Calculated properties

Q: What does r2SCAN give for scheelite-type RbTcO4?
A: The calculated direct gap E_g^dir is 3.88 eV.

Task: estimate the PBEsol result for Sc4AgC2I [P-6m2].
Answer: bulk resistivity at room temperature 58 μΩ cm

Q: What does the Bethe-Salpeter equation (on r2SCAN's bands) give for SbI3Cl8 [P-1]?
A: The first bright exciton's total oscillator strength is 0.16 per nm³, the exciton singlet–triplet splitting is 518.5 meV, the Bethe-Salpeter binding energy E_b of the first singlet exciton is 0.967 eV and the energy offset ΔE of the lowest optically bright exciton from the lowest singlet state is 306 meV.

Q: What does r2SCAN give for ZnInGaSe4 [I-4]?
A: The volume per atom is 26 Å^3/atom.

Task: estimate the an independent-particle absorption spectrum (r2SCAN, shifted to HSE06's gap) result for LuAgS2 [Pnma].
Answer: birefringence at 589 nm 0.103, index of refraction at 589 nm 2.65 and calculated blueshift of the optical absorption onset from the electronic band gap 0.20 eV

Task: estimate the r2SCAN+rVV10 result for CsSrI3 [Cmcm].
Answer: frequency of the lowest-lying optical mode 29 cm-1 and maximum phonon frequency ω_max 159 cm-1

Q: What does r2SCAN+rVV10 give for HgSeO2F [P2_1/c]?
A: The heat of formation is -0.9 eV/atom.

Task: estimate the r2SCAN+rVV10 result for Tl2Cu2ThTe4 [C2/m].
Answer: heat of formation -0.6 eV/atom

Task: estimate the r2SCAN+rVV10 result for AgTe2 [P2_1/c] (wavelength: 633, thickness: 10).
Answer: average interband ε_2 from 800 to 2500 nm 45.8

Q: What does HSE06 give for TiS3 [P2_1/m]?
A: The calculated bandgap is 1.1 eV.
Experiment gives it a band gap of 0.9 eV (77 K, photocurrent spectroscopy).

Task: estimate the r2SCAN, from the Fermi surface result for CaPtCd [Pnma].
Answer: ⟨ω_p⟩ 4.44 eV

Q: What does r2SCAN+rVV10 give for YI3 [R-3]?
A: The net spin moment is 0.0 μB per atom.

Task: estimate the PET-OMAD, harmonic, on a structure that the potential relaxed and DFT didn't result for PdAuPb2 [P-3m1].
Answer: frequency of the softest zone-centre optic mode with a machine-learning interatomic potential (negative when imaginary) 67 cm-1, highest Γ-point phonon frequency without LO-TO splitting (machine-learning potential) 167 cm-1, lowest phonon frequency at cell-doubling wavevectors from a machine-learning potential (negative if imaginary) 30 cm-1, frequency of the most unstable phonon mode with a machine-learned interatomic potential (negative, or 0 if all modes are stable) 0 cm-1, highest phonon wavenumber calculated with a machine-learning force field 172 cm-1 and MLIP-predicted mean phonon wavenumber 82 cm-1

Task: estimate the a fit to the RPA's screening (on r2SCAN's bands) result for Ca2SBr2 [R-3m].
Answer: screening parameter μ 1.24 Å⁻¹

Task: estimate the r2SCAN result for LaMgSnH [P4/nmm].
Answer: heat of formation -0.7 eV/atom

Q: What does r2SCAN give for Mg2Ga5 [I4/mmm]?
A: The net spin moment is 0.0 μB per atom.

Q: What does HSE06 give for Hg3SO4 [P21/m]?
A: The calculated bandgap is 1.9 eV.

Task: estimate the r2SCAN result for CaCuO2 [P4/mmm].
Answer: highest magnetic moment on any atom 0.47 Bohr magnetons and magnitude of the spin polarisation P at the Fermi energy 0.0 %
In experiments on it, the ordered moment is 0.51 μB (for Cu).

Q: What does r2SCAN give for SrDyTlPb [P4mm] (remark: 4f levels left out)?
A: The calculated bandgap is 0.0 eV.

Q: What does r2SCAN give for KSiP [P63mc]?
A: The heat of formation is -0.3 eV/atom.

Q: What does r2SCAN+D4 give for GeOF2 [C2/c]?
A: The density is 4.98 g/cm3 and the formation energy ΔE_cp relative to the most competing phases is 69 meV/atom.

Task: estimate the HSE06, of the electrons alone, at long wavelengths result for Bi2WO6 [Fmm2].
Answer: birefringence magnitude 0.044 and refractive index n 2.250

Q: What does Boltzmann equation in PET-MAD, on a structure that the potential relaxed and DFT didn't give for HgPbP14 [Pnma] (temperature: 300)?
A: The mean phonon thermal conductivity κ_ph at room temperature from the Peierls-Boltzmann equation with a learned interatomic potential is 2.59 W m-1 K-1, the κ_ph at room temperature along the most thermally conductive direction, from the BTE using a machine learning potential (MLP) is 6.40 W m-1 K-1, the lattice contribution to the thermal conductivity at room temperature, minimized over direction (Boltzmann equation, ML interatomic potential) is 0.65 W m-1 K-1, the κ_ph anisotropy ratio (max/min, 300 K, MLFF + BTE) is 9.83, the directionally averaged lattice thermal conductivity κ_L of the isotopically pure crystal at room temperature from the phonon BTE with an ML potential is 2.59 W m-1 K-1 and the average phonon broadening relative to mode frequency at room temperature from the BTE with a machine-learning force field is 1.8 %.

Task: estimate the perturbation theory (r2SCAN) result for defect chalcopyrite ZnGa2S4 (temperature: 300, bands: hse06, carriers: holes, doping: 19).
Answer: high-frequency dielectric constant ε_∞ used in the AMSET calculation 5.5